First-principles data

formula; space group; system; functional; remark; result; experimental value
Al3PAs2 (10-10); P6_3mc, #186; 3.4 Å film; HSE; -; calculated lowest direct bandgap 3.401 eV; -
Sr2In2Al (001); C2/m, #12; 10.5 Å film; HSE12; doubtful: it includes the strain energy of another functional's geometry; surface energy σ 0.6 J/m^2; -
Ca3ZnAl3Sn2; P31m, #157; neutral Zn_i center, 27-atom cell; r2SCAN-L; -; electronic density of states near the Fermi level (within about 0.4 eV) 0.338 states/eV per atom; -
Mg6SnO8; Fm-3m; -; HSE; -; "calculated max. energy gap near E_F 5.614 eV; calculated energy of the lowest unoccupied state relative to the highest occupied state 5.614 eV"; -
Pd2Sn2Te5Se3; P1; -; GGA-PBEsol; -; "ρ 6.990 g/cm^3; mean nearest-neighbour (NN) spacing 2.679 Å; a 6.563 Å; b-axis lattice constant 6.776 Å; c lattice constant 7.099 Å; average distance from Se to its 2 nearest neighbors 2.634 Å"; -
Rb3NiF7; P4/mbm; neutral Rb vacancy (10-fold site), 44-atom cell; r2SCAN+rVV10; -; "cell spin magnetic moment 1 Bohr magnetons; highest spin moment of any atom 0.296 Bohr magnetons"; -
TiW5AlCu; Pmm2, #25; -; HSE; -; average volume per atom 15 Å3/atom; -
PtPd5; C2/m; (100) surface, 9.0 Å film; r²SCAN; -; "mean nearest-neighbour (NN) spacing 2.734 Å; distance between the top and bottom atomic planes of the slab 6.838 Å; minimum interatomic distance 2.708 Å"; -
Fe2Al (110); I4_1/amd, #141; 7.6 Å film; HISS; -; work function φ 3.8 eV; -
Hf3VIr12; P4/mmm, #123; Au_Ir center (site 2 of 5), 1 in 24; GGA-PBEsol; -; electronic density of states near the Fermi level (within about 0.4 eV) 0.618 states/eV per atom; -
B4P3As; P3m1, #156; neutral V_B center (site 3 of 4), 32-atom cell; GFN1-xTB (tight binding); -; "calculated max. energy gap near E_F 1.426 eV; calculated energy of the lowest unoccupied state relative to the highest occupied state 0.000 eV"; -
Cs2HfCl4Br2 (100); C2/m, #12; 12.7 Å film; PET-MAD-S 1.6 (machine-learned potential); -; surface energy σ 0.1 J/m^2; -
Ca4Mg3; R-3, #148; -; PET-MAD-S 1.6 (machine-learned potential); -; formation energy from the elements 0.0 eV/atom; -
cubic SrTiO3; Pm-3m; Er substituting for Sr, 1 in 8; r²SCAN; doubtful; "cell spin magnetic moment 2.716 Bohr magnetons; highest spin moment of any atom 2.670 Bohr magnetons"; -
SrIn2SnO6; R3, #146; Sb_Sn center, 1 in 4; r2SCAN+D3(BJ); -; substitutional energy 1.5 eV; -
RbSnBi; P63mc; neutral Sn vacancy, 24-atom cell; GGA-PBEsol; -; calculated energy of the lowest unoccupied state relative to the highest occupied state 0.000 eV; -
Rb3Te2Se; P3, #143; -; GGA-PBEsol; -; average volume per atom 42 Å3/atom; -
Fe6CoPd5; Immm, #71; -; EAM (force field); -; bulk modulus B_0 170 GPa; -
CaPd4Ga2Al (10-10); R-3m, #166; 5.0 Å film; r²SCAN; doubtful; electronic density of states near the Fermi level (within about 0.2 eV) 0.370 states/eV per atom; -
Ga4Al4As7Sb; Cm; Si substituting for Al (site 4 of 4), 1 in 8; r²SCAN; doubtful; substitutional energy 2.1 eV; -
Ba2CaLaTe4; P2/m, #10; -; HSE; -; calculated E_g 0.0 eV; -
Ca2Rh6B (111); Fm-3m, #225; 18.7 Å film; HSE; -; electronic density of states near the Fermi level (within about 0.2 eV) 0.521 states/eV per atom; -
ordered GaTe0.5Se0.5; C2/m, #12; -; HSE12; -; "calculated lowest direct bandgap 1.608 eV; hole effective mass m_h* harmonically averaged over directions 0.322 m_e"; GaTe0.5Se0.5 (alloy, monoclinic, C2/m): band gap = 1.8 eV (nanostructure, photoluminescence)
Ba2Pd4AuSn3; P-4m2, #115; neutral V_Au center, 40-atom cell; r2SCAN+SOC; -; electronic density of states near the Fermi level (within about 0.4 eV) 0.526 states/eV per atom; -